{"compound": "NaLa5Mg4W4O24", "space_group": "Cm, No. 8", "method": "MPB, on r2SCAN with the gap of HSE06", "shortest wavelength at which a waveguide's dispersion is anomalous [nm]": 623}
{"compound": "Mg2FeTa2O8", "space_group": "C2/c, No. 15", "method": "r2SCAN+U", "computed band gap [eV]": 2.64}
{"compound": "YNiSb", "space_group": "F-43m, No. 216", "method": "r2SCAN", "magnetic moment [μB per atom]": 0.00}
{"compound": "Zr3GeO (132) surface", "space_group": "Cmcm, No. 63", "method": "r2SCAN", "surface energy [J/m²]": 1.78}
{"compound": "BiCoTeO6", "space_group": "P-31c", "method": "r2SCAN", "static dielectric constant": 21.9}
{"compound": "Sm2(CN2)3", "space_group": "R-3c, No. 167", "method": "HSE06", "remark": "4f levels left out", "computed band gap [eV]": 5.00}
{"compound": "CdAlSbTe", "space_group": "Pca21, No. 29", "method": "at 0 K, r2SCAN", "largest clamped Pockels coefficient r [pm/V]": 4.36, "clamped n³r in the best direction [pm/V]": 113.2, "largest clamped n³r over the permittivity along the field [pm/V]": 9.98}
{"compound": "PrSbTe", "space_group": "P4/nmm", "system": "wavelength: 633, thickness: 10", "method": "r2SCAN", "yellowness b*": -12, "chroma C*": 14, "share of sunlight that a flat surface absorbs [%]": 52, "transmittance of daylight through a film 10 nm thick [%]": 54, "width of the hyperbolic range of photon energy [eV]": 0.36, "contrast of the reflectance between polarisations at 633 nm [points]": 0}
{"compound": "gamma-Ba4Ta2O9", "space_group": "P63/m, No. 176", "method": "r2SCAN", "density [g/cm³]": 6.59, "cohesive energy [eV/atom]": 6.54}
{"compound": "Ca3CdTe4 (211) surface", "space_group": "P-43m, No. 215", "method": "r2SCAN", "surface energy [J/m²]": 0.43}
{"compound": "Ca2Sn3O8", "space_group": "P63mc, No. 186", "method": "HSE06", "computed least direct gap [eV]": 3.95}
{"compound": "hafnium (Hf)", "space_group": "P6/mmm, No. 191", "method": "r2SCAN", "volume [Å³ per atom]": 22.1, "measured": "Hf (P63/mmc): volume 22.35 Å³/atom (diffraction)"}
{"compound": "BaFe2O4", "space_group": "P63", "method": "r2SCAN", "volume [Å³ per atom]": 15.9, "measured": "BaFe2O4 (Cmc21): volume 15.40 Å³/atom (diffraction)"}
{"compound": "Ca4ZnFe3Si8O24", "space_group": "P2, No. 3", "method": "r2SCAN", "volume [Å³ per atom]": 11.2}
{"compound": "CaPdIn2 (130) surface", "space_group": "Cmcm, No. 63", "method": "r2SCAN", "surface energy [J/m²]": 0.82}
{"compound": "Ga3BN4", "space_group": "Cm, No. 8", "method": "HSE06", "computed band gap [eV]": 3.64}